β-Mg3As2 (P-3m1) by GGA-PBEsol -> volume per atom 21.0 A^3/atom [experiment: Mg3As2 (Pn-3m): volume 22.70 Å³/atom (diffraction)]